DFT results

V-Co-Ga compound VCo4Ga3 [No. 139] by r2SCAN meta-GGA -> root-mean-square Fermi velocity 3.37 10⁵ m/s, plasma frequency along a 4.21 eV, plasma frequency along b 4.21 eV, plasma frequency along c 1.21 eV
Tc-Fe-Co compound Tc3Fe9Co [No. 1] by r2SCAN meta-GGA -> density 8.82 g/cm³, energy above competing phases 61 meV/atom, cohesive energy 5.02 eV/atom, states at Fermi level 0.63 per eV per atom
BiGe2Te4 [No. 12] by r²SCAN+rVV10 -> net magnetic moment 0.00 μB per atom
strontium titanium nitride Sr4TiN4 [No. 2] by the study of doping limits (r²SCAN, against HSE06's band edges) -> n-type doping limit below the conduction-band bottom -0.33 eV, p-type doping limit above the valence-band top 0.33 eV, lower doping limit -0.33 eV
potassium cadmium oxide K2CdO2 [No. 60], (0 1 0) slab by r2SCAN meta-GGA -> surface energy 0.54 J/m²
Bi4GeIn4 [No. 87] by r²SCAN+rVV10 -> formation energy 0.14 eV per atom
Ca2CoNiO12Si4 [No. 5] by r²SCAN+U -> formation energy -2.88 eV per atom
platinum monosulfide [No. 84] by r2SCAN meta-GGA -> volume 17.2 Å³ per atom [lab value: PtS (P42/mmc): volume = 18.36 Å³/atom (diffraction)]
sodium metasilicate [No. 36], (1 0 0) slab by G0W0 from r²SCAN, with the vacuum from r²SCAN -> electron affinity by G0W0 -0.63 eV, ionisation energy by G0W0 at the most stable face 6.95 eV
magnesium mercury cadmium selenide MgHg2Cd2Se5 [No. 119], nitrogen in an interstitial position (N_i) by the study of a defect (r²SCAN+rVV10, against HSE06's band edges) -> defect's formation energy in mid-gap, under the growth that favours it 3.95 eV, interstitial's formation energy in mid-gap, from its element 2.92 eV
MgCd2Se3 [Cmc21] by G0W0 from r²SCAN (with r²SCAN's spin-orbit coupling added) -> computed least direct gap by G0W0 with spin-orbit coupling 2.56 eV, computed excess of the least direct gap over the band gap by G0W0 with spin-orbit coupling 0.00 eV
Pd2Te3 [R-3m] by r²SCAN+rVV10 -> formation energy -0.34 eV per atom
Ti6Al2C [P-3m1] by r2SCAN meta-GGA -> formation energy -0.47 eV per atom
hafnium molybdenum nitride Hf5MoN6 [No. 12] by r2SCAN meta-GGA -> formation energy -1.64 eV per atom
rubidium calcium chloride Rb2CaCl4 [No. 139] by r2SCAN meta-GGA -> bulk modulus 21 GPa
Mn-Fe compound Mn5Fe [No. 123] by r2SCAN meta-GGA -> volume 13.9 Å³ per atom
Li2Sn2S3 [C2/c] by r²SCAN+rVV10 -> formation energy -0.90 eV per atom
mercury zinc sulfide HgZn3S4 [No. 121], (1 1 0) slab by r²SCAN+rVV10 -> surface energy 0.60 J/m²
Y2InSn3 [Cmmm] by r²SCAN+rVV10 -> bulk modulus 66 GPa
calcium indium oxide CaIn5O8 [No. 166] by r2SCAN meta-GGA -> bulk modulus 144 GPa
ε-iron monosilicide [No. 198], (1 1 1) slab by r2SCAN meta-GGA -> surface energy 2.25 J/m²
Zn2SiSe4 [I-4] by an optimally tuned hybrid (PBE-based, with a spin-orbit correction) -> computed excess of the least direct gap over the band gap, by the optimally tuned hybrid 0.00 eV
scandium tungsten silicide ScWSi [No. 62], (1 0 1) slab by r2SCAN meta-GGA -> adsorption energy of O by r2SCAN -3.31 eV, adsorption energy of C by r2SCAN 1.14 eV, adsorption energy of C less that of O by r2SCAN 4.45 eV
rubidium bismuth oxide RbBiO2 [No. 15], (0 1 0) slab by r2SCAN meta-GGA -> surface energy 0.18 J/m²
hexagonal BiRb3, (10-10) slab by r²SCAN+rVV10 -> surface energy 0.22 J/m²
barium copper zirconium oxide Ba7Cu24ZrO32 [No. 1] by DFT (PBEsol) (remark: the magnetic order is undecided) -> largest atomic moment 0.34 μB, magnetisation 0.02 T, size of the spin polarisation at Fermi level 13 %
Magnéli phase O9V5 [No. 2] by r²SCANh -> formation energy -2.76 eV per atom [lab value: formation enthalpy = -3393 kJ/mol, or -2.512 eV/atom (powder, 298.15 K, combustion calorimetry)]
hafnium titanium nitride HfTiN2 [No. 166], (10-14) slab by r2SCAN meta-GGA -> adsorption energy of whole H2 in r2SCAN -0.14 eV
In4O8Si [No. 12] by r2SCAN meta-GGA -> formation energy -1.89 eV per atom
scandium zirconium nitride ScZr3N [No. 221], (3 1 0) slab by DFT (PBEsol) -> surface energy 1.97 J/m²
calcium tantalum molybdenum oxide Ca2TaMoO6 [No. 14], (0 1 0) slab by r²SCAN+U+rVV10 -> surface energy 1.79 J/m²
Sc4SiS3 [I4/mmm] by revTPSS -> net magnetic moment 0.00 μB per atom